Simulation summary

ReMoWS6, 2D form, +2.4% in-plane uniaxial strain perpendicular to the shortest lattice vector by r2SCAN → DOS near EF (about ±0.2 eV) 0.386 states/eV per atom, ΔE vs. the undeformed cell 5.372 meV/atom, in-plane uniaxial stress (+ tensile, − compressive) 2.487 N/m
Pb2ZrSnO6 (I4mm) by WC → effective mass of electrons 0.32 m₀
Hf2YRbO6 (#123) by MACE-MPA-0 (machine-learned potential) → Voigt–Reuss–Hill shear modulus 85.31 GPa, Young's modulus (Voigt–Reuss–Hill average) 218.5 GPa, elastic stiffness c11 296.2 GPa, elastic stiffness c12 86.07 GPa, elastic stiffness c13 94.55 GPa, elastic stiffness c33 359.3 GPa
Al2YLaO6 (#121), (001) in-plane biaxial strain of -3%, no out-of-plane cell relaxation by PBEsol (remark: doubtful) → directional harmonic mean hole mass ⟨1/mh*⟩⁻¹ 0.937 m₀
Al3P2As (#156), +0.5% [0001] uniaxial strain by PBE+D3(BJ) → ΔE vs. the undeformed cell 0.240 meV/atom, uniaxial stress σ (positive in tension) 0.729 GPa
Hf3TaN4 (#166), under 1.5 GPa pressure by optB88-vdW → DOS near EF (about ±0.2 eV) 0.340 states/eV per atom
InTe, 2D form by PET-OMat-S (machine-learned potential) (remark: without LO-TO splitting) → highest optical phonon frequency at Γ 193 cm⁻¹
orthorhombic TiBaO3, (001) biaxial strain, ε = +1.2% by PBEsol (remark: without LO-TO splitting) → highest optical phonon frequency at Γ 511 cm⁻¹ [experiment: unstrained TiBaO3 (Amm2): highest zone-centre phonon = 532 cm⁻¹ (Raman scattering)]
Ni3Co (#194) by PBEsol → D_calc 9.389 g/cm³, average nearest-neighbour interatomic distance 2.441 Å, length of lattice vector a 4.897 Å, length of lattice vector c 4.002 Å, minimum Ni–neighbor distance d_min 2.438 Å
NbWS2Se2 (#156), (0001) biaxial strain, ε = +1.6% by PBE+D3(BJ) → DOS near EF (about ±0.2 eV) 0.482 states/eV per atom
HfZrC2 (R-3m) by PBE → ρλ figure of merit for c-axis transport 29.07 10⁻¹⁶ Ω m²
SnSi5Ge6 (#5), (010) biaxial strain, ε = -1% by PBEsol → lowest ω_opt(Γ) (< 0 if imaginary) 69.18 cm⁻¹
NiPd2CoGe4 (#6), (001) biaxial strain, ε = -1.5% by PBE → atomic volume 14.7 Å³ per atom
CSiO4 (#109), -2.4% [110] uniaxial strain by HSE06@PBE → computed minimum vertical band gap 7.152 eV
HfCl4 (P2/c), -0.75% biaxial strain in the (001) plane by PBE+D3(BJ) → d_max from Cl to its first coordination shell 2.645 Å, perpendicular strain ε⊥ along the (001) normal 0.362 %
Mo2NaO4 (#227) by SCAN (remark: not the ground state) → DOS near EF (about ±0.4 eV) 0.539 states/eV per atom, spin polarisation in the vicinity of the Fermi level 86.25 %, highest spin magnetic moment among all atomic sites 2.159 Bohr magnetons
Ti2Hf2CN3 (#160), (0001) biaxial strain, ε = +2% by PBE → atomic volume 11.2 Å³ per atom
TiZr2Ba3O9 (#123), -0.5% [110] uniaxial strain by r2SCAN → atomic volume 14.2 Å³ per atom
wurtzite BP by WC → Voigt–Reuss–Hill shear modulus 163.9 GPa, Young's modulus (Voigt–Reuss–Hill average) 372.2 GPa, elastic stiffness c11 413.2 GPa, elastic stiffness c12 63.83 GPa, elastic stiffness c13 28.57 GPa [experiment: BP (F-43m): shear modulus = 157 GPa (polycrystal, derived from nanoindentation modulus and X-ray bulk modulus), Young's modulus = 324 GPa]
3C-Ag by r2SCAN → atomic volume 17.3 Å³ per atom [experiment: volume = 17.06 Å³/atom (diffraction)]
NiHfGe2 (#26), (001) in-plane biaxial strain of +1.5%, no out-of-plane cell relaxation by PBE → computed electronic band gap 0.00 eV
In3P2As (#156) by PBE → atomic volume 27.5 Å³ per atom
chalcopyrite GaCuTe2 by PBEsol+D3(BJ) → computed minimum vertical band gap 0.364 eV [experiment: band gap = 1.24 eV (300 K, p-type)]
ordered Hf0.25Ti0.75Si (#6), (001) biaxial strain, ε = +0.5% by PBEsol → DOS near EF (about ±0.2 eV) 0.291 states/eV per atom, ΔE vs. the undeformed cell 0.585 meV/atom, average in-plane normal stress (+ tensile, − compressive) 1.442 GPa